Simulation summary

Sc₄NbV₃Si₄ in I4̄2m was studied in r²SCAN, where its a-axis length equals 5.320 Å, its c equals 14.49 Å, its volumetric mass density equals 4.356 g/cc and its mean nearest-neighbor separation equals 2.631 Å. Within PBEsol, CaAuAs in Cmc2₁ is found to have an a-axis length of 4.396 Å, a lattice constant b of 7.580 Å, a c of 7.795 Å, a volumetric mass density of 7.978 g/cc, a mean nearest-neighbor separation of 2.733 Å and an average distance from As to its 3 nearest neighbors of 2.542 Å. 4H-carborundum in P6₃mc (at 15 GPa) was studied in r²SCAN, where its a-axis length equals 3.017 Å, its c equals 9.876 Å, its volumetric mass density equals 3.420 g/cc, its mean nearest-neighbor separation equals 1.847 Å, its shortest bond length from C to its first coordination sphere equals 1.846 Å and its longest C–X distance (X = first-shell neighbor) equals 1.856 Å. Experimentally, SiC (4H, P63mc) at ambient pressure has a = 3.073, c = 10.05 Å and a density of 3.2 g/cm³. AlN in P42/mnm was studied in r²SCAN, where its a-axis length equals 5.282 Å, its c equals 3.098 Å, its volumetric mass density equals 3.150 g/cc, its mean nearest-neighbor separation equals 1.862 Å, its shortest bond length from Al to its first coordination sphere equals 1.862 Å and its longest Al–X distance (X = first-shell neighbor) equals 1.911 Å. Measurements on AlN (point group 6mm, P63mc) find a density of 3.26 g/cm³. Ru3PtNi2 in P3m1 was studied in PBEsol, where its a-axis length equals 2.670 Å, its c equals 12.49 Å, its volumetric mass density equals 13.26 g/cc and its mean nearest-neighbor separation equals 2.537 Å. Within r²SCAN, In₂Ga₂BAs₅ in I4̄m2 (+1.5% uniaxial strain along [110]) is found to have an a-axis length of 3.988 Å, a c of 29.00 Å, a volumetric mass density of 5.434 g/cc, a mean nearest-neighbor separation of 2.421 Å, a shortest bond length from In to its first coordination sphere of 2.593 Å and a longest In–X distance (X = first-shell neighbor) of 2.602 Å. Within r²SCAN, ScIn₂S₄ in Imma is found to have an a-axis length of 7.654 Å, a lattice constant b of 7.733 Å, a c of 11.04 Å, a volumetric mass density of 4.094 g/cc, a mean nearest-neighbor separation of 2.571 Å and an average distance from Sc to its 6 nearest neighbors of 2.606 Å. Ti₃MoCu₂ in P4/mmm was studied in r²SCAN, where its a-axis length equals 3.162 Å, its c equals 8.885 Å, its volumetric mass density equals 6.855 g/cc, its mean nearest-neighbor separation equals 2.657 Å and its average distance from Cu to its 14 nearest neighbors equals 2.857 Å. Al₂CS in P4̄m2 was studied in r²SCAN, where its a-axis length equals 3.440 Å, its c equals 5.124 Å, its volumetric mass density equals 2.684 g/cc, its mean nearest-neighbor separation equals 2.066 Å, its shortest bond length from C to its first coordination sphere equals 1.973 Å and its longest C–X distance (X = first-shell neighbor) equals 1.973 Å. ordered Al₀.₅In₀.₅P₀.₂₅As₀.₂₅Sb₀.₅ in Cm (-1% uniaxial strain along [100]) was studied in HSE06, where its a-axis length equals 14.13 Å, its lattice constant b equals 4.283 Å, its c equals 7.451 Å, its volumetric mass density equals 4.728 g/cc, its mean nearest-neighbor separation equals 2.536 Å and its shortest bond length from In to its first coordination sphere equals 2.548 Å. potassium hexafluoroosmate(V) in R3̄ was studied in HSE06, where its a-axis length equals 7.660 Å, its c equals 7.631 Å, its volumetric mass density equals 4.411 g/cc and its mean nearest-neighbor separation equals 2.010 Å. Experimentally, it has a = 7.487, c = 7.487 Å (rhombohedral, X-ray powder diffraction). Within r²SCAN, MgSc₃Co₂ in P4/mmm is found to have an a-axis length of 3.177 Å, a volumetric mass density of 4.172 g/cc, a mean nearest-neighbor separation of 2.777 Å and an average distance from Co to its 8 nearest neighbors of 2.725 Å. Within r²SCAN, Ga₂InAsSb₂ in Imm2 (+1.5% uniaxial strain along [001]) is found to have an a-axis length of 4.299 Å, a lattice constant b of 4.321 Å, a c of 18.67 Å, a volumetric mass density of 5.483 g/cc, a mean nearest-neighbor separation of 2.616 Å and a shortest bond length from In to its first coordination sphere of 2.662 Å. Within r²SCAN, SrMg₅ in P6/mmm is found to have an a-axis length of 6.191 Å, a c of 5.036 Å, a volumetric mass density of 2.078 g/cc and a mean nearest-neighbor separation of 3.169 Å. ordered GeS₀.₅Te₀.₅ in Cm was studied in PBEsol, where its a-axis length equals 7.136 Å, its lattice constant b equals 3.982 Å, its c equals 6.801 Å, its volumetric mass density equals 5.552 g/cc, its mean nearest-neighbor separation equals 2.590 Å and its interaxial angle β in the conventional cell equals 109.3 deg. Zn₃SnTe₄ in I4̄2m was studied in r²SCAN, where its a-axis length equals 6.414 Å, its c equals 12.62 Å, its volumetric mass density equals 5.281 g/cc and its mean nearest-neighbor separation equals 2.714 Å. Within HSE06, NaClF₂ in P6₃/mmc is found to have an a-axis length of 3.720 Å, a c of 11.47 Å, a volumetric mass density of 2.331 g/cc and a mean nearest-neighbor separation of 1.986 Å. Within HSE06+D3, ordered GaTe₀.₇₅Se₀.₂₅ in P3m1 is found to have an a-axis length of 4.002 Å, a c of 16.95 Å, a volumetric mass density of 5.230 g/cc, a mean nearest-neighbor separation of 2.531 Å, a shortest bond length from Se to its first coordination sphere of 2.536 Å and a longest Se–X distance (X = first-shell neighbor) of 2.536 Å. HfCu₂ in P6/mmm (+2.25% biaxial strain in the (0001) plane) was studied in r²SCAN, where its a-axis length equals 4.319 Å, its c equals 2.797 Å, its volumetric mass density equals 11.23 g/cc, its mean nearest-neighbor separation equals 2.595 Å, its shortest bond length from Cu to its first coordination sphere equals 2.494 Å and its longest Cu–X distance (X = first-shell neighbor) equals 2.494 Å. CaZnSn in P4/nmm was studied in r²SCAN, where its a-axis length equals 4.523 Å, its c equals 7.190 Å, its volumetric mass density equals 5.062 g/cc and its mean nearest-neighbor separation equals 2.931 Å. Within r²SCAN, NaScBi2O6 in R3 (-3% biaxial strain in the (0001) plane) is found to have an a-axis length of 5.436 Å, a c of 16.01 Å, a volumetric mass density of 7.078 g/cc, a mean nearest-neighbor separation of 2.106 Å, a shortest bond length from Bi to its first coordination sphere of 2.062 Å and a longest Bi–X distance (X = first-shell neighbor) of 2.458 Å. Within r²SCAN, ScPtLi2 in P4/mmm (at 10 GPa) is found to have an a-axis length of 3.652 Å, a c of 4.464 Å, a volumetric mass density of 7.081 g/cc, a mean nearest-neighbor separation of 2.583 Å and an average distance from the Li site to its 12 nearest neighbors of 2.783 Å. Within HSE06, BaCO3 in R3m (+0.5% biaxial strain in the (0001) plane) is found to have an a-axis length of 5.362 Å, a c of 9.223 Å, a volumetric mass density of 4.280 g/cc, a mean nearest-neighbor separation of 1.577 Å, a shortest bond length from Ba to its first coordination sphere of 2.735 Å and a longest Ba–X distance (X = first-shell neighbor) of 2.882 Å. Experiment gives unstrained BaCO3 (witherite, Pnma) a density of 4.29 g/cm³ (specific gravity). Rb₂TiCl₄Br₂ in I4/mmm (+1.6% biaxial strain in the (001) plane) was studied in HSE06, where its a-axis length equals 7.437 Å, its c equals 10.26 Å, its volumetric mass density equals 3.046 g/cc, its mean nearest-neighbor separation equals 2.677 Å, its shortest bond length from Cl to its first coordination sphere equals 2.337 Å and its longest Cl–X distance (X = first-shell neighbor) equals 2.337 Å. rutile VO2 in P42/mnm (at 5 GPa) was studied in r²SCAN, where its a-axis length equals 4.509 Å, its c equals 2.815 Å, its volumetric mass density equals 4.814 g/cc, its mean nearest-neighbor separation equals 1.902 Å, its shortest bond length from V to its first coordination sphere equals 1.902 Å and its longest V–X distance (X = first-shell neighbor) equals 1.909 Å. Experiment gives VO2 (P42/mnm) at ambient pressure a = 4.517, c = 2.872 Å (diffraction). Experiment gives VO2 (rutile, P42/mnm) at ambient pressure a density of 4.67 g/cm³. KAuC₂ in P4₂/mmc (-1.2% biaxial strain in the (001) plane) was studied in r²SCAN, where its a-axis length equals 5.089 Å, its c equals 7.504 Å, its volumetric mass density equals 4.444 g/cc, its mean nearest-neighbor separation equals 1.903 Å, its shortest bond length from C to its first coordination sphere equals 1.231 Å and its longest C–X distance (X = first-shell neighbor) equals 1.231 Å. Within r²SCAN+rVV10, ordered Ti₃Te₀.₅Se₁.₅ in Amm2 is found to have an a-axis length of 4.797 Å, a lattice constant b of 4.798 Å, a c of 17.02 Å, a volumetric mass density of 5.526 g/cc and a mean nearest-neighbor separation of 2.618 Å. Na₃MoO₃F₃ in R3 was studied in r²SCAN, where its a-axis length equals 5.591 Å, its c equals 14.54 Å, its volumetric mass density equals 3.416 g/cc and its mean nearest-neighbor separation equals 2.020 Å. Measurements on it find a = 5.631, c = 14.546 Å (diffraction). Hf₃Sn in Pm3̄n was studied in r²SCAN, where its a-axis length equals 5.569 Å, its volumetric mass density equals 12.58 g/cc, its mean nearest-neighbor separation equals 2.867 Å and its average distance from Hf to its 14 nearest neighbors equals 3.236 Å. Within r²SCAN, Ca₂MgAsSb in Cmc2₁ (at 4 GPa) is found to have an a-axis length of 4.350 Å, a lattice constant b of 16.06 Å, a c of 7.377 Å, a volumetric mass density of 3.882 g/cc, a mean nearest-neighbor separation of 2.761 Å and a shortest bond length from Sb to its first coordination sphere of 2.831 Å. Within r²SCAN+rVV10, SnGeSSe in Pmn21 is found to have an a-axis length of 3.869 Å, a lattice constant b of 11.14 Å, a c of 4.483 Å, a volumetric mass density of 5.195 g/cc, a mean nearest-neighbor separation of 2.591 Å and an average distance from Se to its 3 nearest neighbors of 2.569 Å. Within r²SCAN, MgIrZn in Imma is found to have an a-axis length of 4.906 Å, a lattice constant b of 5.530 Å, a c of 6.916 Å, a volumetric mass density of 9.978 g/cc and a mean nearest-neighbor separation of 2.615 Å.